Computed values

According to DFT (r2SCAN), Hf4AlN3 [P63/mmc] (+1% biaxial strain in the (0001) plane) has a mean density of states in a window of roughly ±0.4 eV centred on E_F of 0.233 states/eV per atom.
At the DFT (PBEsol) level, copper(I) hydride [P6_3mc] (+2% biaxial strain in the (10-10) plane, other dimensions held) shows a wavenumber of the lowest-lying optical phonon at the Brillouin zone centre (negative if imaginary) of 86.96 cm^-1.
At the PW91 level, CdHgTe2 [P-4m2] (+2% uniaxial strain along [100]) (remark: without LO-TO splitting) shows a highest Γ-point phonon frequency of 135 cm^-1.
According to DFT-LDA, SiGe5 [P2_1] has an orientationally averaged effective hole mass (harmonic average) of 0.336 mₑ.
According to DFT (PBE), CoNi2Cu2 [I4/mmm] has a theoretical density of 8.891 g cm⁻³, an average nearest-neighbour interatomic distance of 2.480 angstrom, a lattice constant a of 2.492 angstrom, a cell parameter along the c axis of 18.25 angstrom and a mean bond length between the Cu site and its 8 nearest neighbours of 2.521 angstrom.
At the LAK level, ZnHfO3 [R3c] shows a calculated direct band gap of 4.485 eV.
At the MEAM (force field) level, MnNiCo6 [P4/mmm] shows a wavenumber of the lowest-lying optical phonon at the Brillouin zone centre (negative if imaginary) of 140.3 cm^-1.
At the GW (G0W0@LDA) level, SnO2 [Fd-3m] shows a calculated energy band gap of 4.3 eV. In experiments on SnO2 (tetragonal), the band gap is 3.6 eV (bulk value).
According to DFT (PBEsol), Hg3SeTe2 [P3m1] (-1.2% uniaxial strain along [0001]) has a lattice constant a of 4.538 angstrom, a cell parameter along the c axis of 10.93 angstrom, a theoretical density of 7.976 g cm⁻³, an average nearest-neighbour interatomic distance of 2.735 angstrom, a shortest center-to-vertex distance in the Te coordination polyhedron of 2.790 angstrom and a longest Te–neighbour distance in the first coordination sphere of 2.813 angstrom.
At the PET-OMat-S (machine-learned potential) level, Fe4Co5Ni [P4/mmm] (+3% uniaxial strain along [100]) shows a V/N of 11 Å³ per atom.
At the DFT (PBE) level, Fe3GaB [Pm-3m] (spins alternating (111) planes) shows a mean density of states in a window of roughly ±0.4 eV centred on E_F of 0.795 states/eV per atom, a largest atomic spin magnetic moment of 2.132 μ_B and a total energy with respect to the ferromagnetically initialised solution of 18.22 meV per Fe atom.
At the DFT (PBE) level, tetrairon nitride [Pm-3m] (+0.5% uniaxial strain along [001]) shows a mean density of states in a window of roughly ±0.2 eV centred on E_F of 0.868 states/eV per atom, a near-E_F spin polarization of -66.80 % and a largest atomic spin magnetic moment of 2.944 μ_B. When unstrained Fe4N (Pm-3m) is measured, the ordered moment is 3 μB (for Fe, corner site).
At the DFT (PBEsol) level, zinc blende Si0.5Ge0.5 [F-43m] shows a bulk modulus K of 81 GPa.
According to DFT (PBEsol), FeCoGa2 [P4/mmm] (-2.4% uniaxial strain along [110]) has a strain averaged over the two transverse directions of 0.724 %.
According to DFT (PBE), Zr2HfO6 [P-3m1] (at 7.5 GPa) (remark: without LO-TO splitting) has a highest Γ-point phonon frequency of 617 cm^-1.
At the r²SCAN+rVV10 level, TiCoCl6 [R3] shows a magnetic moment per atom of 0.4 Bohr magnetons per atom.
According to DFT (PBE), ZrSi7C8 [P3m1] has a V/N of 11 Å³ per atom.
According to WC, B1 yttrium monosulfide has a V/N of 20 Å³ per atom. Experimentally, it has a volume of 20.65 Å³/atom (diffraction).
At the DFT-LDA level, samarium monotelluride [Fm-3m] shows a magnetic moment per atom of 2.9 Bohr magnetons per atom.
According to DFT (PBEsol), NbCoCu [Imma] has a V/N of 13 Å³ per atom.
At the r²SCAN+rVV10 level, CdI2-type tin(IV) selenide shows a wavenumber of the lowest-lying optical phonon at the Brillouin zone centre (negative if imaginary) of 122.9 cm^-1.
At the AM05 level, Na2PF [P3] (-1.5% uniaxial strain along [0001]) shows a mean density of states in a window of roughly ±0.4 eV centred on E_F of 0.396 states/eV per atom.
At the DFT (PBE) level, TiTaCAl [R3m] shows a mean density of states in a window of roughly ±0.2 eV centred on E_F of 0.330 states/eV per atom and an average Fermi velocity of 3.615 10⁵ m/s.
At the DFT (PBEsol) level, Ta2Nb3N5 [P-6m2] (-1.2% biaxial strain in the (0001) plane) shows a lattice constant a of 2.896 angstrom, a cell parameter along the c axis of 14.38 angstrom, a theoretical density of 11.30 g cm⁻³, an average nearest-neighbour interatomic distance of 2.202 angstrom, a shortest center-to-vertex distance in the Ta coordination polyhedron of 2.201 angstrom and a longest Ta–neighbour distance in the first coordination sphere of 2.208 angstrom.